Simulation summary

With DFT-LDA, we obtain for Li$_{2}$Mg$_{3}$As$_{2}$S (space group #123) a density of electronic states g(E) within roughly 0.2 eV on either side of the Fermi level of 0.187 states/eV per atom.
With DFT (PBE), we obtain for Sn (space group Imma) (-4.5% biaxial strain in the (001) plane) a density of electronic states g(E) within roughly 0.2 eV on either side of the Fermi level of 0.448 states/eV per atom, a mean Fermi speed of 12.52 10⁵ m/s and a mean biaxial stress (tension positive) of -5.109 GPa.
With r2SCAN meta-GGA, we obtain for YAg (space group #63) a density of electronic states g(E) within roughly 0.2 eV on either side of the Fermi level of 0.796 states/eV per atom, a mean Fermi speed of 3.640 10⁵ m/s and a T$_{m}$ of 1194 K. Experimentally, YAg (B2, Pm-3m) has a melting point of 1433 K.
Calculations on B2 WMo (space group Pm-3m) with DFT-LDA yield a density of electronic states g(E) within roughly 0.2 eV on either side of the Fermi level of 0.526 states/eV per atom, a mean Fermi speed of 6.561 10⁵ m/s, an intraband plasma frequency ω$_{p}$ (isotropic average) of 7.944 eV and a direction-averaged resistivity scaling figure of merit (ρ$_{0λ}$) of 6.629 10⁻¹⁶ Ω m².
With DFT (PBEsol), we obtain for ZrV$_{4}$N$_{5}$ (space group #71) (-1.2% uniaxial strain parallel to [100]) a density of electronic states g(E) within roughly 0.2 eV on either side of the Fermi level of 0.712 states/eV per atom and a tension-positive uniaxial stress of -5.056 GPa.
Calculations on a sheet of VOBr with DFT (PBEsol) yield a density of electronic states g(E) within roughly 0.2 eV on either side of the Fermi level of 0.828 states/eV per atom, a DOS spin polarization near E$_{F}$ of 100 % and a maximum local spin moment of 1.832 μ_B.
Calculations on IrRuGe$_{2}$ (space group #26) with DFT-LDA yield a density of electronic states g(E) within roughly 0.2 eV on either side of the Fermi level of 0.460 states/eV per atom.
Calculations on HfZrN2 (space group R-3m) (-2.25% biaxial strain in the (0001) plane) with PW91 yield a density of electronic states g(E) within roughly 0.2 eV on either side of the Fermi level of 0.298 states/eV per atom, a mean Fermi speed of 8.213 10⁵ m/s, an elastic strain energy of 18.38 meV/atom and a mean biaxial stress (tension positive) of -11.12 GPa.
With DFT (PBEsol), we obtain for CoPtNi (space group #44) (ε$_{biax}$ = +2% in the (001) plane, all other strains zero) a density of electronic states g(E) within roughly 0.2 eV on either side of the Fermi level of 1.063 states/eV per atom, a mean Fermi speed of 2.972 10⁵ m/s, a DOS spin polarization near E$_{F}$ of -65.66 % and a maximum local spin moment of 1.916 μ_B.
Calculations on Sn$_{2}$GeC (space group #25) with SCAN (remark: doubtful) yield a density of electronic states g(E) within roughly 0.2 eV on either side of the Fermi level of 0.295 states/eV per atom and a mean Fermi speed of 7.634 10⁵ m/s.
Calculations on HfZr2TiSi4 (space group Pm) (+0.8% biaxial strain in the (100) plane) with DFT (PBEsol) yield a density of electronic states g(E) within roughly 0.2 eV on either side of the Fermi level of 0.266 states/eV per atom, an elastic strain energy of 1.843 meV/atom and a mean biaxial stress (tension positive) of 2.541 GPa.
Calculations on TaMoS$_{3}$Se (space group #156) (biaxial ε$_{∥}$ = +1%, (0001) plane) with DFT (PBEsol) yield a density of electronic states g(E) within roughly 0.2 eV on either side of the Fermi level of 0.437 states/eV per atom.
With GFN1-xTB (tight binding), we obtain for SiC (space group P-6m2) a density of electronic states g(E) within roughly 0.2 eV on either side of the Fermi level of 0.404 states/eV per atom, a mean Fermi speed of 5.699 10⁵ m/s and an E − E(R3m) of 1361 meV/atom.
With DFT (PBEsol), we obtain for cubic ZrN (-0.8% uniaxial strain parallel to [001]) a density of electronic states g(E) within roughly 0.2 eV on either side of the Fermi level of 0.331 states/eV per atom and a mean Fermi speed of 10.20 10⁵ m/s.
With revPBE, we obtain for NiAl (space group P-6m2) a density of electronic states g(E) within roughly 0.2 eV on either side of the Fermi level of 0.379 states/eV per atom and a mean Fermi speed of 6.190 10⁵ m/s.
With DFT (PBEsol), we obtain for Ni3Fe (space group R-3m) (at 9 GPa) a density of electronic states g(E) within roughly 0.2 eV on either side of the Fermi level of 1.216 states/eV per atom, a mean Fermi speed of 2.715 10⁵ m/s, a DOS spin polarization near E$_{F}$ of -57.02 % and a maximum local spin moment of 2.241 μ_B. In the lab, Ni3Fe (Pm-3m) at ambient pressure shows an ordered moment of 2.97 μB (for Fe, neutron diffraction).